| compound | symmetry | case | measured | functional | result |
|---|---|---|---|---|---|
| Cd2N4WZn | Pc, monoclinic | under biaxial strain of -1.5% in the (001) plane | - | DFT (PBE) | harmonic mean of the directional hole effective masses 1.347 m₀ |
| rutile tin(IV) oxide | - | - | shear modulus 101.8 GPa (rutile), Young's modulus 236 GPa (298 K), C11 261.7 GPa (cassiterite (rutile structure), 298 K), C12 177.2 GPa (single crystal) | DFT (PBEsol) | harmonic mean of the directional hole effective masses 1.441 m₀; modulus of rigidity (Hill average) 88.16 GPa; E_Hill 229.2 GPa; elastic constant C11 229.6 GPa; elastic constant C12 161.6 GPa |